## MnP-type NiSi in Pnma
LAK results
mean atomic volume: 12 Å³/atom
observed: volume 12.10 Å³/atom (diffraction)

## YInSe2 in R-3m
WC results
theoretical minimum direct energy gap: 1.275 eV

## Pd3 Si2 in R-3m, no. 166
r²SCAN results
mean atomic volume: 14 Å³/atom

## O4 Sc2 Sr1 in P2_1/m, no. 11
PBEsol results
θD from elastic constants: 520.7 K

## Be1 Hg1 Te4 Zn2 in I-4, no. 82
PBEsol results
θD from elastic constants: 212.0 K

## Mg3 Se4 Sn1 in P4/mmm, no. 123, same cell size and shape as Mg3SnS4
vdW-DF results
electronic DOS in a window of about ±0.2 eV centered on the Fermi energy: 0.026 states/eV per atom

## As2 Ga1 In2 Sb1 in P3m1, no. 156, [0001] axis strained uniaxially by +1.6%
PBEsol results
mean atomic volume: 29 Å³/atom

## Cs2LiAlH6 in P-3m1
PBEsol results
E_form: -0.3 eV per atom

## ordered Mg0.6Zn0.2Cd0.2 in Imm2, no. 44, at 0.5 GPa
PBEsol results
mean atomic volume: 20 Å³/atom

## Mg3PtZn2 in P4/mmm
PBEsol results
Drude plasma energy ħω_p averaged over directions: 7.011 eV
Drude ħω_p (ab-plane component): 7.503 eV
bare c-axis plasma frequency ωp,c: 5.904 eV
ρ0λ averaged over transport directions: 10.90 10⁻¹⁶ Ω m²
basal-plane ρλ: 9.788 10⁻¹⁶ Ω m²
product of resistivity and electron mean free path along the c direction: 14.12 10⁻¹⁶ Ω m²

## As1 Au1 Pb1 in P3m1, no. 156, same cell size and shape as AuSbAs
r²SCAN+SOC results
electronic DOS in a window of about ±0.2 eV centered on the Fermi energy: 0.459 states/eV per atom

## Al6 Pt5 Ru1 in C2/m, no. 12
PBEsol results
remark: doubtful: it relaxed to a cell whose proportions differ from the given one's by over 8%
E_form: -0.9 eV per atom

## Be4 Cd1 Te5 in I-4m2, no. 119
TM results
E_form: -0.3 eV per atom

## Ge3 Pd4 Pt2 in Amm2, no. 38
PET-OMat-S (machine-learned potential) results
arithmetic mean of the Voigt and Reuss shear moduli: 35.81 GPa
Young's modulus (Voigt–Reuss–Hill average): 99.98 GPa
highest Γ-point phonon frequency of the simulation cell: 232.0 cm^-1
VRH Poisson's ratio: 0.396
longitudinal sound speed in the polycrystalline material: 4.131 km s⁻¹
transverse sound velocity vt of the polycrystalline aggregate: 1.715 km s⁻¹

## Co3 Ge1 Pt1 Si3 in R3, no. 146
LDA results
electronic DOS in a window of about ±0.2 eV centered on the Fermi energy: 0.455 states/eV per atom

## MnRh2Al3 in P4/mmm
PBEsol results
magnetic moment: 0.3 Bohr magnetons per atom